At the DFT (PBE) level, TlAg (space group P4/mmm) shows a volume of 23.8 A^3/atom.
According to DFT (PBEsol), Ga6InAlN8 (space group P-42m) (-1% biaxial strain in the (001) plane) has a unit-cell edge length a of 4.499 angstrom, a lattice constant c of 9.175 angstrom, a D_calc of 6.011 g/cm^3, a mean nearest-neighbor separation of 1.939 angstrom, a minimum first-shell distance around N of 1.890 angstrom and a maximum distance from N to its first-shell neighbors of 2.111 angstrom.
At the PET-OMat-S (machine-learned potential) level, AlAs (space group Fm-3m) (at the lattice parameters of SnAs) shows a shear modulus (VRH average) of 16.96 GPa, a VRH Young's modulus of 37.22 GPa, a stiffness matrix element C11 of 29.94 GPa, a stiffness matrix element C12 of 8.14 GPa and a stiffness matrix element C44 of 22.81 GPa. As measured, unstrained AlAs (F-43m) has a shear modulus of 42.4 GPa and a Young's modulus of 116 GPa.
At the GLLB-SC level, a sheet of SnPbO2 (+1.6% equibiaxial in-plane strain) shows a theoretical bandgap of 4.56 eV.
At the vdW-DF-cx level, NbRh3 (space group Pm-3m) shows a ΔEf of -0.54 eV atom⁻¹.
According to PET-MAD-S 1.6+D3(BJ) (machine-learned potential), orthorhombic tridymite (SiO2) (space group C2221) has a volume of 14.4 A^3/atom. Measurements on SiO2 (C2221) find a volume of 15.08 Å³/atom (diffraction).
At the LAK level, SnSi11 (space group Cm) shows a me* of 0.30 m0.
According to DFT (PBEsol), Be2ZnCdO4 (space group Pm) (-0.5% uniaxial strain along [100]) has a unit-cell edge length a of 4.686 angstrom, a b-axis length of 2.934 angstrom, a lattice constant c of 5.669 angstrom, a D_calc of 5.537 g/cm^3, a mean nearest-neighbor separation of 1.746 angstrom and a minimum first-shell distance around Be of 1.572 angstrom.